Computed values

When N substituting for S in SnS2 [I41/amd] (1 in 16) is calculated with r2SCAN, the total spin moment m_s of the cell is 0.998 Bohr magnetons. When the (110) surface of CsCl-type RuSi [Pm-3m] (6.2 Å film) is calculated with PBEsol, the average nearest-neighbor distance is 2.484 angstrom, the z_max − z_min of the slab's atomic positions is 4.157 angstrom and the separation of the closest pair of atoms is 2.446 angstrom. We ran r2SCAN on AlGa2InP4 [Cm] and found that its enthalpy of formation is -0.51 eV atom⁻¹. We ran MACE-MPA-0 (machine-learned potential) on zincblende AlAs and found that its average volume per atom is 23.4 Å3/atom. Experimentally, AlAs (F-43m) has a volume of 22.67 Å³/atom (diffraction). When a sheet of NbScS4 [P2/m] (2 layers) is calculated with PBEsol, the work function Φ is 6.12 eV. When the (100) surface of GaAl4P5 [I-4] (17.4 Å film) is calculated with PBE, the electron affinity (EA) is 4.64 eV. We ran PET-OMAD-S (machine-learned potential) on B4N2AsP [P1] (remark: doubtful: it includes the strain energy of another functional's geometry) and found that its mixing enthalpy with respect to Cm B2NP and Cm B2NAs is 5.850 meV/atom. When the (11-20) ordered CaCl1.5Br0.5 surface [P-6m2] (7.1 Å film) is calculated with PBE+D3(BJ) (remark: doubtful: it includes the strain energy of another functional's geometry), the surface energy per unit area is 0.23 J m⁻².